DFT results

Task: estimate the PBE result for hexagonal FeGe [P6/mmm] (spins alternating (0001) planes) (remark: doubtful: it includes the strain energy of another functional's geometry).
Answer: energy relative to the ferromagnetic start -9.51 meV per Fe atom

Q: What does MACE-MPA-0 (machine-learned potential) give for In6AsSb5 [Cm, monoclinic]?
A: The bulk modulus is 42 GPa.

Q: What does MACE-MPA-0 (machine-learned potential) give for HfSnSi2O8 [I-4m2, tetragonal]?
A: The shear modulus (Hill average) is 90.91 GPa, the Young's modulus (Hill average) is 237.6 GPa, the elastic constant C11 is 361.4 GPa, the elastic constant C12 is 69.29 GPa, the elastic constant C13 is 143.4 GPa and the elastic constant C33 is 444.6 GPa.

Task: estimate the HSE06@PBE result for Si3N4 [I-43d] (on the lattice of Ge3N4).
Answer: theoretical band gap 3.90 eV
Experimentally, unstrained Si3N4 (amorphous) has a band gap of 5.0 eV (stoichiometric).

Task: estimate the PBE result for fluorite-type strontium fluoride.
Answer: density 4.158 g/cm³, mean distance to the nearest neighbour 2.535 Å, lattice constant a 5.854 Å and mean distance from the Sr site to its 8 nearest neighbours 2.535 Å
Experiment gives it a density of 4.24 g/cm³ (293 K) and a = 5.792 Å (cubic).

Task: estimate the rev-vdW-DF2 result for BiMnTe3 [C2/m].
Answer: volume 29.9 Å³ per atom

Q: What does PET-OMat-S+D3(BJ) (machine-learned potential) give for ordered W0.25Mo0.75S2 [P-6m2, hexagonal] (-1% biaxial strain in the (0001) plane)?
A: The energy relative to the unstrained cell is 3.034 meV/atom and the mean in-plane stress, positive in tension is -2.813 GPa.

Task: estimate the PBE result for ilmenite-type sodium niobium oxide (-1% uniaxial strain along [11-20]).
Answer: energy relative to the unstrained cell 0.580 meV/atom and uniaxial stress, positive in tension -1.387 GPa

Task: estimate the r2SCAN result for Ag2TaNbO6 [R3, rhombohedral] (remark: doubtful: it includes the strain energy of another functional's geometry).
Answer: formation energy -2.12 eV per atom

Q: What does MACE-MPA-0+D3(BJ) (machine-learned potential) give for MgZn3O4 [P3m1] (-1.5% biaxial strain in the (10-10) plane)?
A: The volume is 11.9 Å³ per atom.

Task: estimate the PBE result for Lu3Ni2Ge2 [Pbcm, orthorhombic].
Answer: largest spin moment on one atom 0.000 μB

Task: estimate the PET-OMat-S (machine-learned potential) result for Ba2AgAuBi2 [P-6m2] (remark: without LO-TO splitting).
Answer: highest zone-center phonon frequency 117 cm⁻¹

Task: estimate the PBEsol result for perovskite potassium tantalum oxide (-1.5% uniaxial strain along [111]).
Answer: theoretical band gap 2.04 eV
Measurements on unstrained KTaO3 (perovskite, Pm-3m) find a band gap of 3.5 eV (approximate).

Q: What does LDA give for Pb2HfTiO6 [Amm2, orthorhombic]?
A: The theoretical smallest direct gap is 2.248 eV.

Task: estimate the PBEsol result for AlBN2 [R3m, rhombohedral] (+2% biaxial strain in the (0001) plane).
Answer: strain normal to the (0001) plane -0.594 %

Task: estimate the PBEsol result for ScGa3O6 [Cm, monoclinic] (remark: doubtful).
Answer: density 5.512 g/cm³, lattice constant a 11.12 Å, lattice constant c 6.463 Å and β of the conventional cell 105.8 °

Q: What does PW91 give for magnesium tin nitride (MgSnN2) [I-42d, tetragonal]?
A: The mean electron effective mass is 0.13 electron masses.

Q: What does WC give for an atomically thin sheet of CrPCl (+2% uniaxial strain in its plane, at right angles to a shortest lattice vector)?
A: The theoretical band gap is 0.77 eV.

Task: estimate the PBEsol result for half-Heusler lithium zinc phosphide (+1% biaxial strain in the (001) plane) (remark: doubtful: the result may have an error that comes from the set-up or the analysis).
Answer: mean electron effective mass 0.32 electron masses

Task: estimate the PBE+D3(BJ) result for ordered W0.5Mo0.5Se2 [P-3m1, trigonal] (-1.5% uniaxial strain along [11-20]).
Answer: mean transverse strain 0.263 %

Task: estimate the rev-vdW-DF2 result for manganese dibromide (MnBr2) [C2/m, monoclinic].
Answer: volume 26.2 Å³ per atom

Q: What does PBEsol+D3(BJ) give for GeSi2O6 [C2, monoclinic] (remark: doubtful)?
A: The hole mass (harmonic mean over directions) is 3.485 m_e.

Task: estimate the SevenNet-0 (machine-learned potential) result for PtCo7Si4 [Pmm2, orthorhombic].
Answer: lowest optical phonon at the zone centre (negative if imaginary) -97.68 cm⁻¹

Q: What does GLLB-SC give for Ca2PI [R-3m, rhombohedral] (+1.2% uniaxial strain along [11-20]) (remark: doubtful)?
A: The mean electron effective mass is 0.49 electron masses.

Task: estimate the LAK result for Mo [Im-3m] (at 6 GPa).
Answer: density of states within about 0.2 eV of the Fermi level 0.531 states/eV per atom, mean Fermi velocity 8.281 10⁵ m/s, Drude plasma energy (mean over directions) 8.315 eV and resistivity times mean free path, ρλ (mean over directions) 6.668 10⁻¹⁶ Ω m²
Measurements on Mo (Im-3m) find a product of resistivity and mean free path of 7.7 10⁻¹⁶ Ω m² (film, 295 K, by Fuchs' model, Fuchs-Sondheimer fit of resistivity against thickness). Measurements on Mo (Im-3m) at ambient pressure find a plasma energy of 7.2 eV (295 K, Drude fit).

Task: estimate the PBEsol result for NiAl2 [P-3m1, trigonal] (-1.6% uniaxial strain along [0001]) (remark: doubtful).
Answer: mean Fermi velocity 5.936 10⁵ m/s

Q: What does EAM (force field) give for Fe4Co3Ni [P4/mmm, tetragonal]?
A: The volume is 11.4 Å³ per atom.

Task: estimate the MACE-MPA-0 (machine-learned potential) result for Ag5CuIn2 [Pmm2, orthorhombic].
Answer: volume 18.2 Å³ per atom

Q: What does PET-OMat-S (machine-learned potential) give for gallium(III) nitride (GaN) [P63/mmc, hexagonal] (at 10 GPa)?
A: The shear modulus (Hill average) is 92.03 GPa, the Young's modulus (Hill average) is 239.6 GPa, the elastic constant C11 is 381.0 GPa, the elastic constant C12 is 209.2 GPa, the elastic constant C13 is 136.7 GPa and the elastic constant C33 is 212.0 GPa.
Measurements on GaN (P63mc) at ambient pressure find a shear modulus of 118 GPa and a Young's modulus of 294 GPa.

Task: estimate the PBEsol result for HfSe [P-6m2, hexagonal] (on the lattice of HfS).
Answer: lowest optical phonon at the zone centre (negative if imaginary) 265.5 cm⁻¹

Q: What does PBE give for In2ScAl2N5 [R3m, rhombohedral] (on the lattice of In2GaAl2N5)?
A: The mean distance to the nearest neighbour is 1.967 Å and the mean distance from the Sc site to its 4 nearest neighbours is 2.056 Å.

Q: What does SCAN give for EuGeN2 [P3m1] (on the lattice of EuSiN2) (remark: doubtful)?
A: The density of states within about 0.2 eV of the Fermi level is 0.317 states/eV per atom and the spin polarisation near the Fermi level is 89.87 %.